Computed values

1. scandium tantalum germanide (ScTaGe) (space group Pnma, orthorhombic): DFT-r2SCAN rigidity modulus 65 GPa, elastic modulus 167 GPa
2. Cr2Be3Si (space group P4332), (110) surface: DFT-r2SCAN surface energy σ 2.12 J m-2
3. TaSbO5 (space group P2/c): DFT-HSE06 net magnetization 0.00 Bohr magnetons per atom
4. Zr2SiAsSe2 (space group P2_1/m, monoclinic): DFT-r2SCAN volume per atom 19.2 Å3/atom
5. HfSn2O6 (space group Pmn21): DFT-HSE06 calculated Eg 3.51 eV
6. CdP2O6N2H6 (space group P-3, trigonal): r²SCAN+D4 bulk modulus B 41 GPa
7. ordered In0.5Al0.5Te (space group P6_3mc, hexagonal): DFT-HSE06 calculated Eg 1.29 eV
8. mercury vanadium oxide (HgVO3) (space group P-1, triclinic): DFT-HSE06 calculated Eg 2.74 eV
9. Mn-Al compound Mn5Al8 (space group I-43m, cubic): DFT-r2SCAN volume per atom 14.2 Å3/atom
10. Zr-Cu-Al compound Zr4CuAl7 (space group R-3m, rhombohedral), (11-20) face: DFT-r2SCAN surface energy σ 1.90 J m-2
11. Pd2PtSe3 (space group P42/mbc), neutral Se vacancy: DFT-r2SCAN change in net magnetic moment per vacancy 0.00 μB
12. GaCuSrBaO3Se (space group P4/nmm, tetragonal): DFT-HSE06 calculated Eg 1.41 eV
13. titanium nitride (Ti31N38) (space group P-4m2, tetragonal): DFT-r2SCAN rigidity modulus 53 GPa, elastic modulus 135 GPa
14. beryllium chromium selenide (Be11CrSe12) (space group Fdd2, orthorhombic), (010) face: DFT-r2SCAN surface energy σ 0.15 J m-2
15. Pt-Au-Al compound Pt2AuAl (space group P4/mbm, tetragonal): DFT-r2SCAN E_f -0.58 eV per atom
16. dizirconium silicide(211) surface (space group I4/mcm, tetragonal): r²SCAN+rVV10 electron work function 4.08 eV
17. Fe7Be6Al (space group P4/mmm), no spin: DFT-r2SCAN density ρ 6.15 g cm⁻³, cohesive energy 3.98 eV per atom, Fermi-level density of states 1.552 per eV per atom
18. β-diplatinum silicide: DFT-r2SCAN volume per atom 14.6 Å3/atom [measured: Pt2Si (I4/mmm): volume = 15.49 Å³/atom (diffraction)]
19. Ba24RhB8O24P7(10-11) surface (space group P-3m1, trigonal): DFT-r2SCAN surface energy σ 0.66 J m-2
20. barium hafnium nitride (BaHfN2) (space group P4/nmm, tetragonal): DFT-HSE06 calculated Eg 2.27 eV [measured: band gap = 2.17 eV (polycrystal, optical absorption edge)]
21. W8Ca7NaO31F (space group P1, triclinic): r²SCANh volume per atom 12.9 Å3/atom
22. titanium lead boride (Ti2PbB2) (space group P-6m2, hexagonal), (10-13) face: DFT-PBEsol surface energy σ 1.97 J m-2
23. GdSI (space group Pmmn): r²SCAN+rVV10, Reuss's bound at 300 K BR (300 K, r2SCAN) 11.7 GPa
24. ordered PdSb1.75P0.25 (space group R3, rhombohedral): DFT-r2SCAN bulk modulus B 99 GPa
25. hafnium tantalum carbide (HfTaC) (space group Pnma, orthorhombic): DFT-r2SCAN bulk modulus B 213 GPa
26. CuNbO3 (space group C2/m): r²SCAN+rVV10 net magnetization 0.00 Bohr magnetons per atom
27. ordered Sc2Se2.5S0.5 (space group C2/m, monoclinic): DFT-HSE06 volume per atom 23.8 Å3/atom
28. MoWTaKSe6(0001) surface (space group P-6, hexagonal): r²SCAN+rVV10 (remark: may be polar) surface energy σ 0.52 J m-2
29. AgCu2PtO4 (space group Pnnm), (011) surface, slab: large: DFT-r2SCAN DFT-r2SCAN H2O adsorption energy -0.73 eV, DFT-r2SCAN NH3 adsorption energy -1.01 eV, adsorption energy of H2O relative to that of NH3 at the r²SCAN level 0.28 eV
30. strontium scandium nitride (Sr3Sc2N4) (space group Pnna, orthorhombic), (111) face: DFT-r2SCAN surface energy σ 0.99 J m-2
31. barium antimonate (space group P-31m, trigonal), H_i: the study of a defect (r²SCAN, against HSE06's band edges, with one trapped carrier's self-interaction removed) ΔEf of the defect at midgap under optimal growth conditions for its formation 0.06 eV
32. nickel oxide (Ni33O32) (space group P-42m, tetragonal): DFT-r2SCAN E_f -1.05 eV per atom